Ru2HfB2 in I4/mmm, No. 139, under 8 GPa by r²SCAN => lowest optical phonon at the zone centre (negative if imaginary) 129.2 cm⁻¹
Sr2BaO3 in Immm, No. 71 by HSE => formation energy -2.51 eV per atom
TaScO4 in I-4m2, No. 119, -1.5% [001] uniaxial strain by OFR2 => volume 13.0 Å³ per atom
CuCeSi in P63/mmc, No. 194 by LDA+U+SOC => net magnetic moment 0.22 μB per atom [experiment: net moment 0.4 μB/atom (roughly, extrapolated to zero field, at 4.2 K, by high-field magnetisation, on a powder)]
zincblende InP, +0.8% [110] uniaxial strain by GGA-PBEsol => volume 25.5 Å³ per atom [experiment: unstrained InP (F-43m): volume 25.41 Å³/atom (diffraction)]
In2SSe2 in Cc, No. 9 by r²SCAN (remark: doubtful: two programs disagree under PBEsol) => density 4.773 g/cm³
Ag2BeGeSe4 in I-42m, No. 121 by r²SCAN (remark: doubtful: the gap is so narrow that the bands may be inverted) => hole mass (harmonic mean over directions) 0.167 m_e
Ca2MgPAs in Cmc21 by PET-OMat-S (machine-learned potential) (remark: without LO-TO splitting) => highest zone-center phonon frequency 334 cm⁻¹